With r²SCAN+U, we obtain for LiV$_2$Br$_6$ (Fdd2, no. 43) an atomic volume of 26.6 Å^3/atom.
Calculations on β′-TaRu with GGA-PBEsol yield an atomic volume of 15.5 Å^3/atom. Experiment gives TaRu (P4/mmm) a volume of 15.79 Å³/atom (diffraction).
With r²SCAN, we obtain for Al(IO$_3$)$_3$ (P6$_3$, no. 173) an atomic volume of 14.2 Å^3/atom.
Calculations on Ti$_2$PoO$_6$ (P$\bar{3}$1m, no. 162) with r²SCAN+rVV10 yield an atomic volume of 11.8 Å^3/atom.
Calculations on Li2MnCl5 (I4/m) with r²SCAN+U+rVV10 yield an atomic volume of 20.3 Å^3/atom.
With r²SCAN, we obtain for Rb$_2$PtAs$_2$ (Pnma, no. 62) an atomic volume of 32.6 Å^3/atom.
With r²SCAN, we obtain for NiPt5Be (P4/mmm) an atomic volume of 14.1 Å^3/atom.
Calculations on LiBO$_2$ (R32, no. 155) with r²SCAN yield an atomic volume of 8.5 Å^3/atom. In experiments on LiBO2 (P21/c), the volume is 9.26 Å³/atom (diffraction).
With r²SCAN+U, we obtain for MnV$_2$O$_7$ (C2/m, no. 12) an atomic volume of 18.6 Å^3/atom.
With r²SCAN, we obtain for K$_2$LiAlP$_2$ (Ibam, no. 72) an atomic volume of 23.0 Å^3/atom.
Calculations on NaLaVO$_4$ (P4/nmm, no. 129) with r²SCAN yield an atomic volume of 12.8 Å^3/atom.
With r²SCANh, we obtain for LiHf2ReO8 (P2/c) an atomic volume of 11.7 Å^3/atom.
Calculations on Sr$_2$Co$_2$O$_5$ (Cmcm, no. 63) with r²SCAN+U yield an atomic volume of 13.0 Å^3/atom. Measurements on Sr2Co2O5 (Ima2) find a volume of 13.36 Å³/atom (diffraction).
Calculations on YGa6 (P4/nbm) with r²SCAN yield an atomic volume of 18.9 Å^3/atom. In the lab, it shows a volume of 19.07 Å³/atom (diffraction).
Calculations on Cs$_4$Sb$_2$S$_5$ (C2, no. 5) with r²SCAN yield an atomic volume of 39.9 Å^3/atom.
With r²SCAN+rVV10, we obtain for ClO$_2$F (P$\bar{1}$, no. 2) an atomic volume of 14.9 Å^3/atom.
Calculations on RbAuTe (Cmcm) with HSEsol yield an atomic volume of 37.8 Å^3/atom. In the lab, RbAuTe (P63/mmc) shows a volume of 32.81 Å³/atom (diffraction).
Calculations on Ba$_4$Cu$_2$InVO$_{10}$ (Fmm2, no. 42) with r²SCAN yield an atomic volume of 15.1 Å^3/atom.
With GGA-PBEsol, we obtain for FeCr$_3$S$_6$ (R3, no. 146) an atomic volume of 16.4 Å^3/atom.
With r²SCANh, we obtain for rhombohedral BaTiO$_3$ (R3m, no. 160) an atomic volume of 12.9 Å^3/atom. Measurements on BaTiO3 (R3m) find a volume of 12.84 Å³/atom (diffraction).
Calculations on Ba3Fe4O8Br2 (R-3) with GGA-PBE yield an atomic volume of 19.9 Å^3/atom.
Calculations on Ti$_2$NbO$_3$ (P$\bar{6}$2m, no. 189) with r²SCAN yield an atomic volume of 10.7 Å^3/atom.
Calculations on MnAg$_7$O$_2$ (R$\bar{3}$m, no. 166) with r²SCAN yield an atomic volume of 15.2 Å^3/atom.
Calculations on FeV$_2$O$_4$ (Fd$\bar{3}$m, no. 227) with r²SCAN yield an atomic volume of 10.5 Å^3/atom. Experiment gives FeV2O4 (Fd-3m) a volume of 10.79 Å³/atom (diffraction).
With r²SCAN, we obtain for Cu$_2$ZnAl$_3$ (Cmcm, no. 63) an atomic volume of 14.3 Å^3/atom.
Calculations on defect chalcopyrite HgAl$_2$S$_4$ with GGA-PBE yield an atomic volume of 23.4 Å^3/atom. Experiment gives HgAl2S4 (I-4) a volume of 22.07 Å³/atom (diffraction).
Calculations on calcite CaCO$_3$ with optB86b-vdW yield an atomic volume of 12.2 Å^3/atom. In experiments on it, the volume is 12.27 Å³/atom (diffraction).
Calculations on LiNiScS$_3$ (P6$_3$22, no. 182) with r²SCAN+rVV10 yield an atomic volume of 16.4 Å^3/atom.
Calculations on Bi$_2$ScO$_4$Br (P4/mmm, no. 123) with r²SCAN yield an atomic volume of 16.5 Å^3/atom.
Calculations on Rh3PdAl3 (R-3) with r²SCAN yield an atomic volume of 13.5 Å^3/atom.
Calculations on Cs$_2$InAsBr$_6$ (Fm$\bar{3}$m, no. 225) with r²SCAN+rVV10 yield an atomic volume of 35.0 Å^3/atom.
With GGA-PBE, we obtain for MnPd$_3$ (P6$_3$/mmc, no. 194) an atomic volume of 15.1 Å^3/atom. Experimentally, MnPd3 (I4/mmm) has a volume of 14.83 Å³/atom (diffraction).